Computed values

With HSE06, we obtain for CdZnSSe(11-20) surface (No. 156) (t_film = 8.2 Å) a calculated direct gap Eg,dir of 2.781 eV. Experimentally, Cd0.5Zn0.5S0.5Se0.5 (wurtzite, P63mc) has a band gap of 2.43 eV (film, 300 K, optical transmission).
Calculations on tetragonal hafnium oxide with MS2 yield a calculated direct gap Eg,dir of 5.024 eV. In the lab, HfO2 (phase not stated) shows a smallest direct gap of 5.9 eV.
With PBE, we obtain for Nowotny–Juza LiCdAs(110) surface (t_film = 11.2 Å) a calculated direct gap Eg,dir of 0.385 eV.
With HSE06@PBE, we obtain for In2AlAs3 (No. 156) a calculated direct gap Eg,dir of 0.904 eV.
Calculations on GeSi3 (Pmn21) with HSE06@PBE yield a calculated direct gap Eg,dir of 0.944 eV.
Calculations on the (010) surface of GeSiO4 (Cc) (13.3 Å film) with HSE06@PBE yield a calculated direct gap Eg,dir of 3.228 eV.
With HSE06, we obtain for CdHgSTe(11-20) surface (No. 156) (t_film = 8.7 Å) a calculated direct gap Eg,dir of 1.918 eV.
With HSE06@PBE, we obtain for tetragonal magnesium hydride(100) surface (t_film = 13.5 Å) a calculated direct gap Eg,dir of 4.812 eV.
With HSE06, we obtain for the (001) surface of clinopyroxene MgGeO3 (C2/c) (10.2 Å film) a calculated direct gap Eg,dir of 4.235 eV. In experiments on bulk MgGeO3 (Pbca), the optical gap is 5.68 eV (polycrystal, 295 K, diffuse reflectance).
Calculations on the (110) surface of zinc-blende GaAs (F-43m) (16.3 Å film) with PBE0@PBE yield a calculated direct gap Eg,dir of 1.932 eV. Measurements on bulk GaAs (F-43m) find a band gap of 1.42 eV (300 K, bulk).
With HSE06@PBE, we obtain for wurtzite boron nitride a calculated direct gap Eg,dir of 9.918 eV. Experimentally, BN (hexagonal (layered), P63/mmc) has a smallest direct gap of 6.42 eV (film, 300 K, photocurrent excitation spectroscopy).
Calculations on a sheet of WSSe (P-3m1) (1 layer) with LDA yield a calculated direct gap Eg,dir of 1.839 eV. When WSSe (alloy, P63/mmc) is measured, the optical gap is 1.77 eV (1 layer, micro-photoluminescence peak).